{"compound": "tetragonal La2Sc2Ge2N", "space_group": "I4/mmm", "method": "rSCAN", "volume [Å³/atom]": 22}
{"compound": "tetragonal NaBeAs", "space_group": "P4/nmm", "method": "r²SCAN", "volume [Å³/atom]": 17, "observed": "NaBeAs (P63/mmc): volume 18.85 Å³/atom (diffraction)"}